Calculated properties

KAsSe2 in Cc, no. 9 by HSE06 -> calculated least direct gap 2.61 eV
NaLiGeF6 in R3, no. 146 by r²SCANh -> calculated least direct gap 8.68 eV, density 3.25 g/cm³, energy above competing phases 22 meV/atom
Ba2CeWO6 in Fm-3m, no. 225 by HSE06 -> calculated least direct gap 0.77 eV
magnesium antimonate (MgSb2O6) in P-31m, no. 162 by PBE -> calculated least direct gap 2.23 eV; vs lab value: MgSb2O6 (P42/mnm): optical gap = 4.3 eV (powder, optical)
gallium tantalate (GaTaO4) in I41/a, no. 88 by HSE06 -> calculated least direct gap 5.29 eV
CsIn3As2Se2 in I-4m2, no. 119 by HSE06 -> calculated least direct gap 1.14 eV
tungsten sulfoselenide (WSeS) in P-3m1, no. 164 by HSE06 -> calculated least direct gap 2.14 eV; vs lab value: WSeS (alloy, P63/mmc): optical gap = 1.77 eV (1 layer, micro-photoluminescence peak)
Cd2AsCl2 in P21/c, no. 14 by HSE06 -> calculated least direct gap 2.08 eV
K2CaZrSe4 in C2/c by HSE06 -> calculated least direct gap 2.44 eV
boron oxide (B2O3) in Cm, no. 8 by r²SCAN+rVV10 -> calculated least direct gap 6.35 eV
In2SiBr6 in Fm-3m, no. 225 by HSE06 -> calculated least direct gap 2.19 eV
Na2Fe(O2)(PO4) in P21/m by r²SCAN+U -> calculated least direct gap 1.85 eV
BaSc2F8 in Fm-3m, no. 225 by LDA -> calculated least direct gap 6.87 eV
Na2GeB3 in R-3m by HSE06 -> calculated least direct gap 1.94 eV
Ni3F8 in P2, no. 3 by r²SCAN+U -> calculated least direct gap 1.06 eV
NaZnGeF7 in Ima2, no. 46 by HSE06 -> calculated least direct gap 6.92 eV, density 3.42 g/cm³, energy above competing phases 14 meV/atom
LiErS2 in P63mc, no. 186 by HSE06 (remark: 4f levels left out) -> calculated least direct gap 3.68 eV
Li4AgCl5 in P21, no. 4 by HSE06 -> calculated least direct gap 5.45 eV
Cu3BS3 in Cmc21, no. 36 by PBE -> calculated least direct gap 0.93 eV
KCaP in P63/mmc, no. 194 by HSEsol -> calculated least direct gap 2.03 eV, density 2.48 g/cm³
LiBaBr3 in Ama2 by HSE06 -> calculated least direct gap 5.53 eV
Be2BCN in P63/mmc, no. 194 by HSE06 -> calculated least direct gap 4.12 eV, density 2.69 g/cm³
RbTl4F5 in C2 by PBE0 -> calculated least direct gap 5.35 eV, density 5.07 g/cm³
RbAcS2 in P63mc, no. 186 by HSE06 -> calculated least direct gap 4.02 eV, calculated band gap with spin-orbit coupling 3.82 eV, density 4.70 g/cm³, energy above competing phases 29 meV/atom